Simulation summary

| Compound | Space group | System | experimental value | Functional | Remark | Calculated band gap [eV] |
|---|---|---|---|---|---|---|
| TiTaNb₄N₆ (titanium tantalum niobium nitride) | P3m1, #156 | - | - | TPSS | - | 0.00 |
| TaO₂F | P4/mmm, #123 | -3.6% uniaxial deformation along [001], cell otherwise fixed | unstrained TaO2F (perovskite-type with empty A site, Pm-3m): band gap 4.1 eV (powder, diffuse reflectance) | PBE | - | 1.49 |
| GaAl₂BN₄ | Pmm2, #25 | at a pressure of 2 GPa | - | optB88-vdW | - | 1.97 |
| LaGaO₃ (lanthanum gallium oxide) | Imma, #74 | - | LaGaO3 (orthorhombic perovskite, Pnma): band gap 4.4 eV | HSEsol | - | 5.16 |
| cubic BaTiO3 | Pm-3m | - | band gap 3.41 eV (thermal gap from high-temperature equilibrium conductivity (above 600 C), conductivity minimum vs PO2) | r2SCAN | - | 2.13 |
| Li₄BaN₂ (lithium barium nitride) | I4₁/amd, #141 | (110) in-plane biaxial strain of +0.5% | - | PBEsol | - | 0.69 |
| Hf3NbSi8 | C222 | - | - | PBEsol | - | 0.00 |
| InGaP₂ (indium gallium phosphide) | Pmn2₁, #31 | uniaxial strain ε = -2% along [100] | unstrained Ga0.5In0.5P (alloy, F-43m): band gap 1.85 eV (direct) | HSE06@PBE | - | 1.77 |
| Na₃BiSbCl₉ | P3m1, #156 | - | - | HSE06@PBE | - | 3.26 |
| zincblende BP | F-43m, #216 | uniaxial strain ε = -1.5% along [111] | unstrained BP (F-43m): band gap 2.0 eV (298 K) | PBEsol | - | 0.98 |
| antifluorite Ag2Te | Fm-3m | - | Ag2Te (P21/c): band gap 0.06 eV | HSE06 | - | 0.00 |
| HfZr₂O₆ (hafnium zirconium oxide) | P-3m1, #164 | - | - | PBE | - | 3.46 |
| WNbO₄ (tungsten niobium oxide) | Cmmm, #65 | (001) in-plane biaxial strain of +4.5%, no out-of-plane cell relaxation | - | PBEsol | - | 0.00 |
| InAl₃O₆ (indium aluminum oxide) | R3, #146 | (10-10) in-plane biaxial strain of +1.5%, no out-of-plane cell relaxation | - | LDA | - | 3.35 |
| Fe-Pt compound FePt₂ | P-3m1, #164 | cell parameters taken from FeCo₂ | - | MS2 | - | 0.00 |
| Sc₃InGaN₅ (scandium indium gallium nitride) | I4mm, #107 | uniaxial strain ε = +1% along [001] | - | revPBE | - | 0.47 |
| Heusler LuCu₂In | - | at a pressure of 5 GPa | - | PBEsol | - | 0.00 |
| CdZnSeTe | R3m, #160 | - | - | HSE06 | - | 1.68 |
| Ba₂LaRuO₆ (barium lanthanum ruthenium oxide) | R-3, #148 | - | - | PBEsol | not the ground state; doubtful: the gap is so narrow that the bands may be crossed or inverted | 0.14 |
| Mo5As4 | I4/m | +1.12% shear strain between [100] and [001] | - | PBEsol | - | 0.00 |
| Mn₃SnC (manganese tin carbide) | Pm-3m, #221 | (001) in-plane biaxial strain of +1% | unstrained Mn3SnC (Pm-3m): band gap 0 eV (a metal, no gap) | LAK | - | 0.00 |
| Ge₃HfO₈ | P2/m, #10 | - | - | HSE06 | - | 3.40 |
| 2H-SnS₂ | - | (0001) in-plane biaxial strain of +3% | unstrained SnS2 (2H polytype, hexagonal layered, P-3m1): band gap 2.25 eV (single crystal, 300 K, FTIR optical absorption) | r2SCAN+D3(BJ) | - | 1.38 |
| ScVBr₆ (scandium vanadium bromide) | P-31m, #162 | uniaxial strain ε = +2% along [1-100] | - | rVV10 | - | 0.00 |